First-principles data

With GW (G0W0 from PBE), we obtain for trigonal Ga2CS in #156 a computed band gap of 1.9 eV.
Calculations on tetragonal SnGeS4 in #82 ([100] axis strained uniaxially by +2.4%) with PBE0@PBE yield a computed band gap of 3.8 eV.
Calculations on zinc-blende InP in F-43m (-2% biaxial strain in the (001) plane) with HSE06@PBE yield a computed direct gap E_g,dir of 1.102 eV. Experimentally, unstrained InP (F-43m) has a band gap of 1.34 eV (298 K).
With PET-OMAD-S (machine-learned potential), we obtain for 27R-silicon carbide ([1-100] axis strained uniaxially by -0.75%) a volume of 10 Å3/atom. In experiments on unstrained SiC (27-layer polytype, R3m), the volume is 10.34 Å³/atom (diffraction).
With rev-vdW-DF2, we obtain for trigonal GaAlB2N4 in #156 (2 GPa) a volumetric change of -4.912 %.
With DFT (PBEsol), we obtain for Fe2PtPd in Cmmm a net spin moment of 1.6 μ_B/atom.
With vdW-DF2, we obtain for rock-salt zirconium nitride (remark: without LO-TO splitting) a highest Γ-point phonon frequency of 427 cm^-1.
Calculations on Pd3Cd7 in Im-3m (on the lattice of Pd3Ga7) with DFT (r2SCAN) yield a density of states N(E) averaged over approximately E_F ± 0.4 eV of 0.315 states/eV per atom.
With DFT (PBEsol), we obtain for hexagonal LiCaSn in #187 a softest optical mode frequency at q = 0 (negative if unstable) of 66.41 cm^-1.
Calculations on monoclinic WMoS3Se in #8 (+3% isotropic strain within the (100) plane) with PET-OMat-S+D3(BJ) (machine-learned potential) yield a ΔE vs. the undeformed cell of 24.86 meV/atom and an average in-plane stress (tensile positive) of 7.059 GPa.
With PET-OMat-S+D3(BJ) (machine-learned potential), we obtain for orthorhombic iron diboride in #62 (+2% isotropic strain within the (010) plane) a volume of 7 Å3/atom. Measurements on unstrained FeB2 (P6/mmm) find a volume of 8.12 Å³/atom (diffraction).
Calculations on a free-standing 2D crystal of WMoS2Se2 (both in-plane lattice constants changed by +1.6%) with DFT (PBEsol) (remark: doubtful) yield an E_vac − E_VBM of 5.3 eV.
Calculations on trigonal LaCrTeO6 in #163 ([11-20] axis strained uniaxially by +2.25%) with MACE-MPA-0 (machine-learned potential) yield a ΔE vs. the undeformed cell of 3.504 meV/atom and a uniaxial stress (+ tensile, − compressive) of 3.717 GPa.
Calculations on RuCoPtSi6 in Imm2 (+1% biaxial strain in the (100) plane) with CHGNet 0.3.0 (machine-learned potential) (remark: doubtful: it relaxed to a cell whose proportions differ from the given one's by over 8%) yield a ΔE vs. the undeformed cell of 1.868 meV/atom and an average in-plane stress (tensile positive) of 1.837 GPa.
Calculations on trigonal praseodymium(III) oxide in #164 (+3% strain along [1-100], no Poisson relaxation) with SevenNet-0 (machine-learned potential) yield a ΔE vs. the undeformed cell of 8.532 meV/atom and a uniaxial stress (+ tensile, − compressive) of 5.513 GPa.
Calculations on ice VIII (H2O) in I41/amd with PBE+D3(BJ) yield a lattice parameter a of 4.700 angstrom, a lattice parameter c of 6.768 angstrom, a calculated density of 1.601 g/cm^3 and a ⟨d_NN⟩ of 0.991 angstrom. Experiment gives it a = 4.8, c = 6.99 Å (ice VIII, 110 K, metastable at atmospheric pressure) and a density of 1.49 g/cm³ (ice VIII, 110 K, data reduced to 1 atm).
With CHGNet 0.3.0+D3(BJ) (machine-learned potential), we obtain for tetragonal Sr2TiSnO6 in #123 a volume of 13 Å3/atom.
With DFT (PBE), we obtain for tetragonal BaSrHf2O6 in #123 (3 GPa) a volume of 14 Å3/atom.
With rev-vdW-DF2, we obtain for tetragonal Mo5Co3Pt2 in #123 (remark: doubtful: it includes the strain energy of another functional's geometry) an enthalpy of formation of -0.1 eV atom⁻¹.
Calculations on MgCd3Sn4O8 in P3m1 with DFT (PBEsol) yield a computed direct gap E_g,dir of 0.941 eV.
With DFT (PBE), we obtain for tetragonal TaCoGe in #129 (in the TaPdGe lattice) a ⟨d_NN⟩ of 2.666 angstrom and a mean bond length between the Co site and its 9 nearest neighbours of 2.753 angstrom.
With DFT (PBEsol), we obtain for rhombohedral tricalcium tungstate in #148 an enthalpy of formation of -2.9 eV atom⁻¹. Experimentally, Ca3WO6 (P21/c) has a formation enthalpy of -2930 kJ/mol (298 K, thermochemical tables).
Calculations on Zr2CO in R-3m with DFT (PBE) yield a volume of 13 Å3/atom.
With DFT (PBE), we obtain for monoclinic W2GeSiO8 in #12 a mean bond length between the W site and its 6 nearest neighbours of 2.041 angstrom.
With DFT (PBEsol), we obtain for α-beryllium oxide ([11-20] axis strained uniaxially by +2%) a volume of 7 Å3/atom. As measured, unstrained BeO (P63mc) has a volume of 6.90 Å³/atom (diffraction).
With PET-OMat-S (machine-learned potential), we obtain for monoclinic Pd4GeSi3 in #6 a polycrystalline shear modulus in the Voigt-Reuss-Hill approximation of 48.54 GPa and a VRH Young's modulus of 130.2 GPa.
With HSE06@PBE, we obtain for trigonal Cd4Mg2SeS5 in #156 a computed band gap of 1.9 eV.
Calculations on trigonal Al3As2Sb in #156 with DFT (r2SCAN) yield a hole effective mass m_h* harmonically averaged over directions of 0.299 m0.
Calculations on orthorhombic Sn3GeO8 in #71 ([010] axis strained uniaxially by +1.5%) with rigid-ion Morse (force field) yield a volume of 11 Å3/atom.
Calculations on cubic TaPtSi in #216 with DFT (PBEsol) yield a calculated density of 12.76 g/cm^3, a ⟨d_NN⟩ of 2.575 angstrom, a lattice parameter a of 5.947 angstrom and a mean bond length between the Pt site and its 8 nearest neighbours of 2.575 angstrom.
With DFT (LDA), we obtain for trigonal Re2S2SeTe in #156 a density of states N(E) averaged over approximately E_F ± 0.2 eV of 0.789 states/eV per atom.
Calculations on orthorhombic TiGeO4 in #65 (+0.5% isotropic strain within the (010) plane) with DFT (PBEsol) yield a computed band gap of 1.2 eV.